Within r²SCAN+D3(BJ)-ATM, AlNaPo2 [I4/mcm, #140] is found to have an energy of formation of -0.59 eV/atom.
Within DFT-HSE06, NbAl [Cmcm] (remark: doubtful: it includes the strain energy of another functional's geometry) is found to have an energy of formation of -0.35 eV/atom.
PdNi3Ru4P4 [P-43m, #215] was studied in DFT-r2SCAN, where its energy of formation equals -0.56 eV/atom.
Within PET-OMat-S (machine-learned potential), NbTiSi [Fmmm] is found to have an energy of formation of -0.65 eV/atom.
Within MS-PBEl, GaAu2TiLa [I-4m2, #119] is found to have an energy of formation of -0.68 eV/atom.
TlAg2NaCl6 [R3, #146] was studied in DFT (LDA), where its energy of formation equals -0.96 eV/atom.
Within AM05, Cr2ZrSiC4 [P3m1, #156] is found to have an energy of formation of 0.26 eV/atom.
HgCd5S3Se3 [P3m1] was studied in DFT-HSE06, where its energy of formation equals -0.68 eV/atom.
Nb2SnSSe5 [P3m1] was studied in MS2 (remark: doubtful: it includes the strain energy of another functional's geometry), where its energy of formation equals -0.69 eV/atom.
CdTlNaSe2 [C2/m, #12] was studied in DFT-r2SCAN, where its energy of formation equals -0.82 eV/atom.
orthorhombic perovskite NbKO3 was studied in DFT (LDA), where its energy of formation equals -2.95 eV/atom. When it is measured, the formation enthalpy is -1336 kJ/mol (orthorhombic perovskite, powder, 298 K, oxide melt solution calorimetry with thermochemical cycle).
Ga6Sb3SeS2 [C2/m, #12] was studied in DFT-r2SCAN, where its energy of formation equals -0.13 eV/atom.
CrK2H5 [P4/mmm, #123] was studied in DFT-r2SCAN, where its energy of formation equals -0.26 eV/atom.
InAl3AsBi3 [Amm2, #38] was studied in MACE-MPA-0 (machine-learned potential), where its energy of formation equals -0.03 eV/atom.
Within LAK, Sc3Si5 [P-62m, #189] is found to have an energy of formation of -0.52 eV/atom. In the lab, Sc3Si5 (AlB2 type, P6/mmm) shows a formation enthalpy of -569 kJ/mol (298 K).
Within RPA@r²SCAN, Cr2Sn [I4/mmm] (remark: doubtful: it includes the strain energy of another functional's geometry) is found to have an energy of formation of 0.19 eV/atom.
In2MgCa [Fm-3m, #225] was studied in SevenNet-0 (machine-learned potential), where its energy of formation equals -0.31 eV/atom.
Within r²SCAN+D3(BJ), ordered Sc2S0.5Se0.5Te2 [Pm, #6] is found to have an energy of formation of -1.60 eV/atom.
AlNi2Fe2 [R-3m, #166] was studied in r²SCAN+rVV10, where its energy of formation equals -0.24 eV/atom.
Within DFT-r2SCAN, ZrAg2K2Se4 [C2/m, #12] is found to have an energy of formation of -1.11 eV/atom.
ordered Ge0.75Sn0.25 [R-3m, #166] was studied in DFT-PBEsol, where its energy of formation equals 0.04 eV/atom.
Within DFT-r2SCAN, Mg3MoW2Rh6 [Cmmm] is found to have an energy of formation of -0.33 eV/atom.
Within DFT (LDA), SnCdCu2S2TeSe [P1, #1] (remark: doubtful: it includes the strain energy of another functional's geometry) is found to have an energy of formation of -0.35 eV/atom.
ScMgB4 [Pmmm, #47] (periodic 1/1 multilayer) was studied in RPA@r²SCAN, where its energy of formation equals -0.53 eV/atom.
ordered Cd0.5Zn0.5Te [R3m, #160] was studied in r²SCAN+rVV10, where its energy of formation equals -0.50 eV/atom.
Sn5S2Se2Te [R3m] was studied in DFT-r2SCAN, where its energy of formation equals -0.37 eV/atom.
Ru3MoTaTi [P3m1, #156] was studied in PET-MAD-S 1.6 (machine-learned potential), where its energy of formation equals -0.31 eV/atom.
MnP-type NiSi [Pnma] was studied in DFT-PBEsol, where its energy of formation equals -0.59 eV/atom. Measurements on it find a formation enthalpy of -89.6 kJ/mol (298 K).
RbTl2NbSe4 [I-42m] was studied in AM05, where its energy of formation equals -0.71 eV/atom.
MgSb2 [I4122, #98] was studied in DFT-PBEsol, where its energy of formation equals -0.16 eV/atom.
Within PBEsol+D3(BJ), BeCaAsH [P3m1, #156] is found to have an energy of formation of -0.81 eV/atom.
ordered Hf0.2Zr0.8Se2 [P-3m1, #164] was studied in N12 (remark: doubtful: it includes the strain energy of another functional's geometry), where its energy of formation equals -1.25 eV/atom.